{"formula": "sphalerite-type cadmium selenide", "case": "under uniaxial strain of +0.75% in the [111] direction", "xc": "DD-RSH-CAM", "calculated band gap [eV]": 1.55, "observed": "unstrained CdSe (sphalerite, F-43m): band gap 1.7 eV (300 K, direct)"}
{"formula": "MoVP2", "sg": "#164", "xc": "MS2", "calculated band gap [eV]": 0.00}
{"formula": "GaAuPd2", "sg": "#131", "xc": "DFT (PBEsol)", "calculated band gap [eV]": 0.00}
{"formula": "C8H2Cl4O4", "sg": "C2/m", "case": "on the lattice of C8H2Br4O4", "xc": "HSE06+D3(BJ)", "calculated band gap [eV]": 4.61}
{"formula": "OsLaRa2O6", "sg": "#225", "case": "+3% biaxial strain in (001), no Poisson relaxation", "xc": "r2SCAN meta-GGA", "calculated band gap [eV]": 0.77}
{"formula": "cubic NaTaO3", "sg": "Pm-3m", "xc": "DFT-LDA", "calculated band gap [eV]": 2.22, "observed": "NaTaO3 (perovskite, Pnma): band gap 4.0 eV (powder, diffuse reflectance)"}
{"formula": "Y7Ni2TeSe", "sg": "Imm2", "case": "-1% uniaxial strain along [001]", "xc": "PBEsol+DMFT", "calculated band gap [eV]": 0.00}
{"formula": "SnMnSr", "sg": "#129", "case": "pressurized to 0.5 GPa", "xc": "DFT (PBEsol)", "calculated band gap [eV]": 0.00}
{"formula": "9R-barium ruthenate", "case": "under uniaxial strain of +1.5% in the [1-100] direction", "xc": "DFT (PBEsol)", "calculated band gap [eV]": 0.00}
{"formula": "CoPrSi", "sg": "#129", "xc": "HISS", "calculated band gap [eV]": 0.00}
{"formula": "Pb2Zr3O8", "sg": "C2/m", "xc": "DFT (PBEsol)", "calculated band gap [eV]": 3.08}
{"formula": "SnPb3S4", "sg": "#15", "case": "under uniaxial strain of -1% in the [001] direction", "xc": "HSE03", "calculated band gap [eV]": 0.28}
{"formula": "C4H5Cl3O3", "sg": "#2", "case": "pressurized to 6 GPa", "xc": "N12-SX", "calculated band gap [eV]": 6.02}
{"formula": "Ga2CdPtBa", "sg": "#119", "case": "under uniaxial strain of -2.25% in the [110] direction", "xc": "LDA (VWN)", "calculated band gap [eV]": 0.00}
{"formula": "ordered Ba0.5Sr0.5Pb2", "sg": "#10", "xc": "HSE06 hybrid DFT", "calculated band gap [eV]": 0.00}
{"formula": "Pb3SiC6", "sg": "#160", "xc": "HSE06 hybrid DFT", "calculated band gap [eV]": 0.00}
{"formula": "Bi3CuO6", "sg": "#10", "xc": "optB88-vdW+U", "calculated band gap [eV]": 0.52}
{"formula": "ordered Si0.5Sn0.5", "sg": "#82", "xc": "M05-2X", "calculated band gap [eV]": 2.63}
{"formula": "ordered KTa0.75Nb0.25O3", "sg": "#229", "case": "(111)-plane biaxial strain: +1%", "xc": "r2SCAN-L", "calculated band gap [eV]": 2.05}
{"formula": "TlScK2Cl6", "sg": "#146", "case": "R3 site ordering, fraction of unlike pairs = 80%", "xc": "HSE06 hybrid DFT", "calculated band gap [eV]": 4.95}
{"formula": "C3H9ClSi", "sg": "#11", "case": "pressurized to 1 GPa", "xc": "r2SCAN+rVV10", "calculated band gap [eV]": 6.61}
{"formula": "layered LiCrO2", "sg": "R-3m", "case": "+0.8% uniaxial strain along [0001]", "xc": "r2SCAN meta-GGA", "remark": "not the ground state", "calculated band gap [eV]": 2.20}
{"formula": "strontium selenide", "sg": "#221", "case": "lattice fixed to that of BaSe", "xc": "DFT-LDA", "calculated band gap [eV]": 1.09, "observed": "unstrained SrSe (phase not stated): band gap 3.81 eV (2 K, indirect, X-Γ)"}
{"formula": "SiSb4Te7", "sg": "#164", "case": "(0001)-plane biaxial strain: +2.4%", "xc": "rev-vdW-DF2", "calculated band gap [eV]": 0.00}
{"formula": "Ag2CdPd4", "sg": "#71", "xc": "r2SCAN meta-GGA", "calculated band gap [eV]": 0.00}
{"formula": "TiRh", "sg": "P4/mmm", "case": "+3% uniaxial strain along [001]", "xc": "HSE12s", "calculated band gap [eV]": 0.00, "observed": "unstrained TiRh (phase not stated): band gap 0 eV (a metal, no gap)"}
{"formula": "BiAg3Se4", "sg": "#121", "case": "(001)-plane biaxial strain: +2.4%", "xc": "vdW-DF-cx", "calculated band gap [eV]": 0.00}
{"formula": "h-boron nitride", "xc": "r2SCAN+rVV10", "calculated band gap [eV]": 4.11, "observed": "band gap 6.4 eV (hexagonal, approximate)"}
{"formula": "scandium oxide", "sg": "#12", "xc": "vdW-DF-cx", "calculated band gap [eV]": 3.75, "observed": "Sc2O3 (cubic, Ia-3): band gap 6.0 eV"}
{"formula": "CuRhLa2Ge4", "sg": "#38", "xc": "r2SCAN meta-GGA", "calculated band gap [eV]": 0.00}
{"formula": "mercuric iodide", "sg": "#166", "xc": "MS0", "calculated band gap [eV]": 1.26, "observed": "HgI2 (tetragonal, P42/nmc): band gap 2.15 eV"}
{"formula": "BiN2F5", "sg": "#71", "xc": "DFT-LDA", "calculated band gap [eV]": 2.58}